DFT results

r2SCAN predicts that Ir1 Mn3 Si1 in P2_13, no. 198 has a net magnetization of 0.7 Bohr magnetons per atom.

PBE gives BTO in Cmc2_1, no. 36 (compare: structure) a volume per atom (PBE) of 14.12 Å³/atom and a formation energy (DFT-PBE) of -3.078 eV atom⁻¹. Measurements on BaTiO3 (P4mm) find a formation enthalpy of -1660 kJ/mol (298 K, Barin's thermochemical tables). Measurements on BaTiO3 (R3m) find a volume of 12.84 Å³/atom (diffraction).

r2SCAN predicts that Lu8 Te1 in P-62m, no. 189 has a B_0 of 52 GPa.

r2SCAN gives NbSiO4 in I41/amd a V/N of 11 Å³/atom.

r2SCAN+rVV10 predicts that iron(II) selenide in I-4m2, no. 119 (remark: the magnetic order is undecided) has a highest magnetic moment on any atom of 3.21 μB and a magnetic polarization J of 0.00 T.

r2SCAN predicts that Th1 Tl3 in Pm-3m, no. 221 has a net magnetization of 0.0 Bohr magnetons per atom.

r2SCAN predicts that NaNO3 in P63/mmc has an E_form of -0.9 eV atom⁻¹. Experimentally, NaNO3 (R-3c) has a formation enthalpy of -467.9 kJ/mol (298 K).

r2SCAN+rVV10 predicts that Cl1 Eu2 I3 in Pmc2_1, no. 26 has a mass per unit volume of 6.03 g cm⁻³, a ΔE vs. competing phases of 29 meV/atom and a cohesive energy of 3.83 eV atom⁻¹.

PBE predicts that Be1 Ce2 Co3 in R-3m, no. 166 has a shear modulus G of 37.1 GPa and a Young's modulus E of 101 GPa.

the learned potential PET-OMATPES, at its own relaxed structure and not DFT's predicts that Cs1 Fe3 Sb5 in P6/mmm, no. 191 has a volume from machine-learning force field relaxation without DFT refinement of 27.32 Å³/atom, a formation energy of the structure optimised solely with a machine-learnt potential of -0.094 eV atom⁻¹ and an energy above the hull after geometry optimization with a machine-learning force field alone of 61 meV/atom.

r2SCAN+rVV10 predicts that Ge2 Hg3 K2 Te8 in C2, no. 5 has a shear modulus G of 7 GPa and a Young's modulus E of 18 GPa.

r2SCAN predicts that Ca1 Co1 Rh2 Si2 in Cmmm, no. 65 has a net magnetization of 0.0 Bohr magnetons per atom.